Computed values

Formula & Symmetry & Case & measured & Functional & Computed lowest direct bandgap [eV] \\
\hline
N$_{2}$H$_{8}$AtCl & F$\bar{4}$3m, no. 216 & under 3 GPa & - & DD-RSH-CAM & 6.367 \\
SiO$_{2}$ & C222$_{1}$, no. 20 & under 6 GPa & SiO2 (P42/mnm) at ambient pressure: optical gap 8.75 eV (single crystal, 290 K, optical absorption threshold) & HSE06 & 7.836 \\
ordered In$_{0.75}$Ga$_{0.25}$P$_{0.75}$As$_{0.25}$ & Cm, no. 8 & - & - & evGW@r2SCAN & 1.233 \\
Rh2O3(II)-type Ga$_{2}$O$_{3}$ & - & uniaxial strain ε = +2% along [001] & unstrained Ga2O3 (β, C2/m): smallest direct gap 4.9 eV (ARPES) & r2SCAN & 3.248 \\